Simulation summary

At the HSE06 hybrid DFT level, trigonal LiNaS2Zn (P3m1, trigonal) (biaxially strained by +1.5% in the (0001) plane, cell otherwise fixed) shows a calculated E_gap of 2.90 eV. Experiment gives unstrained LiNaS2Zn (alloy, P-3m1) a band gap of 3.41 eV (UV-Vis transmission). According to DFT-LDA, trigonal CuIn2Ni2 (P3m1, trigonal) has an E_form of -0.10 eV/atom.